Benchmark for rock-salt SnS (Fm-3m)

### Volume
| source | value | notes |
|---|---|---|
| experiment | 24.39 Å³/atom | diffraction |
| PBE | 24.97 Å³/atom | calculated |
| CHGNet 0.3.0 (machine-learned potential) | 25.05 Å³/atom | calculated |
| r2SCAN+SOC | 24.35 Å³/atom | calculated |
| optB86b-vdW | 24.46 Å³/atom | calculated |
| AM05 | 23.71 Å³/atom | calculated |
| r2SCAN | 24.48 Å³/atom | calculated |
| optB88-vdW | 25.96 Å³/atom | calculated |
| LDA | 23.03 Å³/atom | calculated |
| HSEsol | 23.48 Å³/atom | calculated |
| revTPSS | 24.27 Å³/atom | calculated |
| rev-vdW-DF2 | 24.59 Å³/atom | calculated |
| PBEsol | 23.63 Å³/atom | calculated |
| TPSS | 24.61 Å³/atom | calculated |
| HSE06 | 24.33 Å³/atom | calculated |

### Lattice constant a
| source | value | notes |
|---|---|---|
| experiment | 5.8 Å | NaCl type, 298 K |
| LDA | 5.69 Å | calculated |
| r2SCAN+rVV10 | 5.78 Å | calculated |
| PBE | 5.843 Å | calculated |
| r2SCAN | 5.81 Å | calculated |
| PBEsol | 5.739 Å | calculated |
| rVV10 | 5.891 Å | calculated |